Computed values

compound  symmetry  case  method  remark  result  observed
Fe₅Si₃  #193  Pt incorporated on the Fe sublattice (15-fold site), 1 in 20  DFT-r2SCAN  -  density of states within about 0.4 eV of the Fermi level 0.613 states/eV per atom; spin polarisation near the Fermi level -56.47 %; net spin moment of the cell 35.6 μB; largest spin moment on one atom 2.368 μB  -
Ti₂TaGe₆  #21  -  DFT-HSE06  -  density of states within about 0.4 eV of the Fermi level 0.264 states/eV per atom  -
Y₃Pd₂Al₇  #166  Ag incorporated on the Pd sublattice, 1 in 8  DFT-r2SCAN  -  density of states within about 0.4 eV of the Fermi level 0.444 states/eV per atom  -
Ti₄Ru₃Cu  #47  Hf incorporated on the Ti sublattice (next to 4 Cu and 4 Ru), 1 in 16  DFT-HSE06  -  density of states within about 0.4 eV of the Fermi level 0.421 states/eV per atom  -
HfTi₂N₄  #63  -  DFT (LDA)  -  density of states within about 0.4 eV of the Fermi level 0.097 states/eV per atom  -
La₃PSe₂  #164  neutral N at an interstitial site, 24-atom cell  DFT-HSE06  -  density of states within about 0.4 eV of the Fermi level 0.258 states/eV per atom  -
HfIrCoIn  Imm2  -  vdW-DF2  -  density of states within about 0.4 eV of the Fermi level 0.444 states/eV per atom; spin polarisation near the Fermi level 32.80 %; largest spin moment on one atom 0.976 μB  -
Ti2CGe  R-3m  -  r2SCAN+SOC  -  density of states within about 0.4 eV of the Fermi level 0.515 states/eV per atom  -
Ti₅V₃C₄  #8  neutral Ti monovacancy (site 2 of 5), 36-atom cell  DFT-HSE06  -  density of states within about 0.4 eV of the Fermi level 0.486 states/eV per atom  -
Hf2TaNbC4  R-3m  neutral Ta-on-Nb antisite, 32-atom cell  DFT-HSE06  -  density of states within about 0.4 eV of the Fermi level 0.241 states/eV per atom  -
Ca2La2Pd2CuAg  Cm  -  r2SCAN+SOC  -  density of states within about 0.4 eV of the Fermi level 0.653 states/eV per atom; energy of mixing from CaLaPdCu and CaLaPdAg in the Amm2 structure 3.159 meV/atom  -
MnPd₂Au  #123  -  r2SCAN+rVV10  -  density of states within about 0.4 eV of the Fermi level 0.418 states/eV per atom; spin polarisation near the Fermi level -8.09 %; largest spin moment on one atom 4.310 μB  -
BaAuGe  #194  -  HISS  -  density of states within about 0.4 eV of the Fermi level 0.593 states/eV per atom  -
CrRh₂Sn  #123  Ni incorporated on the Cr sublattice, 1 in 8  MGGAC  -  density of states within about 0.4 eV of the Fermi level 0.599 states/eV per atom; spin polarisation near the Fermi level 39.03 %; net spin moment of the cell 26.12 μB; largest spin moment on one atom 3.558 μB  -
NbW₃  #71  -  DFT-r2SCAN  doubtful: the average over energy may be far from the value at the Fermi level itself, and can even change the other way  density of states within about 0.4 eV of the Fermi level 0.400 states/eV per atom  -
LaCo  #166  -  DFT-r2SCAN  -  density of states within about 0.4 eV of the Fermi level 1.466 states/eV per atom  -
MgYbGa₄  #187  Ca incorporated on the Yb sublattice, 1 in 6  r2SCAN-L  doubtful  density of states within about 0.4 eV of the Fermi level 0.188 states/eV per atom  -
TiCoNi₂  #123  Zn incorporated on the Ni sublattice, 1 in 16  DFT-PBEsol  -  density of states within about 0.4 eV of the Fermi level 0.773 states/eV per atom; spin polarisation near the Fermi level -25.67 %; net spin moment of the cell 3.589 μB; largest spin moment on one atom 0.366 μB  -
NbNi₉Si₂  #123  Pd incorporated on the Ni sublattice (site 1 of 4), 1 in 36  DFT-r2SCAN  -  density of states within about 0.4 eV of the Fermi level 0.517 states/eV per atom  -
CaNi₂Ga₂  #139  -  DFT-r2SCAN  -  density of states within about 0.4 eV of the Fermi level 0.577 states/eV per atom  -
Ta₂WMoC₄  #156  neutral C monovacancy (next to 3 Mo and 3 Ta), 32-atom cell  mTASK  -  density of states within about 0.4 eV of the Fermi level 0.353 states/eV per atom  -
Ba₂PtAs₂  #12  Si incorporated on the As sublattice (3-fold site), 1 in 12  DFT-r2SCAN  -  density of states within about 0.4 eV of the Fermi level 0.380 states/eV per atom  -
CaPdSi  P21/c  -  DFT-PBEsol  -  density of states within about 0.4 eV of the Fermi level 0.394 states/eV per atom  -
Y2Au2ZnHg2  Cm  -  DFT-r2SCAN  -  density of states within about 0.4 eV of the Fermi level 0.499 states/eV per atom; energy of mixing from Y2Au2Zn3 and Y2Au2Hg3 in the C2/m structure -4.474 meV/atom  -
Sr₂MgAu₄Ge₃  #21  In incorporated on the Ge sublattice (4-fold site), 1 in 9  DFT-r2SCAN  -  density of states within about 0.4 eV of the Fermi level 0.414 states/eV per atom  -
L10 NiPt  #123  -  DFT-PBEsol  -  density of states within about 0.4 eV of the Fermi level 1.503 states/eV per atom; spin polarisation near the Fermi level -34.05 %; largest spin moment on one atom 0.709 μB  Ni0.5Pt0.5 (alloy, Fm-3m): ordered moment = 0.28 μB (for Ni, magnetic diffuse neutron scattering)
SrMo₈C₉  #160  far pair  AM05  -  density of states within about 0.4 eV of the Fermi level 0.490 states/eV per atom  -
Ba₃Cu₄P₄  #164  Zr incorporated on the Ba sublattice (site 2 of 2), 1 in 9  r2SCAN+SOC  -  density of states within about 0.4 eV of the Fermi level 0.346 states/eV per atom  -
Y₄InS₂  #11  Ge incorporated on the In sublattice, 1 in 4  DFT-HSE06  -  density of states within about 0.4 eV of the Fermi level 0.495 states/eV per atom  -
CaY₂AlO  #123  neutral O monovacancy, 30-atom cell  optPBE-vdW  -  density of states within about 0.4 eV of the Fermi level 0.539 states/eV per atom  -
YScIr  #62  -  vdW-DF-C09  -  density of states within about 0.4 eV of the Fermi level 0.899 states/eV per atom  -
Ba₃GaO₅  #140  F incorporated on the O sublattice (14-fold site), 1 in 20  DFT-r2SCAN  -  density of states within about 0.4 eV of the Fermi level 0.957 states/eV per atom  -